r2SCAN meta-GGA predicts that monoclinic La₂CeThN₄ (P2/m, monoclinic) has a modulus of rigidity (G) of 78 GPa and an E-modulus of 196 GPa.
r²SCAN+rVV10 gives orthorhombic YZrGe₂ (Pbcm, orthorhombic) a modulus of rigidity (G) of 66 GPa and an E-modulus of 163 GPa.
HSE06 hybrid DFT predicts that triclinic CaMgMo₆Se₈ (P1̄, triclinic) has a calculated lowest direct bandgap of 1.92 eV and a calculated band gap including spin-orbit coupling of 1.80 eV.
r²SCAN+rVV10 gives Ga3MoTe5 (P312) a calculated band gap E_g of 0.84 eV.
HSE06+D3 gives tetragonal AgBe₂InTe₄ (I4̄2m, tetragonal) a calculated band gap E_g of 1.58 eV.
r2SCAN meta-GGA predicts that trigonal TiTa₃₅InSi₁₇C₁₈ (P3m1, trigonal) has a ΔE_f of -0.56 eV per atom.
r²SCAN+rVV10 gives monoclinic InGa₃S₆ (Pc, monoclinic) a density of 3.78 g cm⁻³, a formation energy with respect to competing phases of 25 meV/atom and a cohesive energy of 3.80 eV per atom.
r²SCAN+rVV10 gives the (10-14) surface of SrSnTe2 (R-3m) a surface energy γ of 0.36 J m⁻².
r2SCAN meta-GGA predicts that cubic Ni₆PtGa (Fm3̄m, cubic) has a ΔE_f of -0.18 eV per atom.
HSE06 hybrid DFT predicts that Tl3InO6 (Ia-3) has a calculated band gap E_g of 0.84 eV.
RPBE predicts that the (1 0 0) surface plane of tetragonal Cu₆TaO₈ (I422, tetragonal) has an energy of oxygen adsorption with the revised Perdew–Burke–Ernzerhof (RPBE) functional of 2.40 eV, an energy of adsorption of OH (GGA-RPBE) of 0.66 eV and a difference in adsorption energy (O minus OH) calculated with the RPBE functional of 1.74 eV.
HSE06 hybrid DFT predicts that rhombohedral GdAlO₃ (gadolinium aluminate) (R3̄c, rhombohedral) has a calculated lowest direct bandgap of 6.57 eV. In the lab, GdAlO3 (Pnma) shows an optical gap of 7.08 eV (host exciton energy).
r²SCAN+rVV10 gives hexagonal WSi₂P₄ (P6₃/mmc, hexagonal) a modulus of rigidity (G) of 38 GPa and an E-modulus of 93 GPa.
r2SCAN meta-GGA gives tetragonal Ti₂CuHg (P4mm, tetragonal) a density of 9.09 g cm⁻³, a cohesive energy of 3.55 eV per atom and a Fermi-level density of states of 0.469 per eV per atom.
HSE06 hybrid DFT predicts that BaNi4O8 (R-3m) has a calculated band gap E_g of 1.65 eV.
r²SCAN+rVV10 predicts that orthorhombic BaCaLuSn₂Se (Pmmn, orthorhombic) has a ΔE_f of -1.23 eV per atom.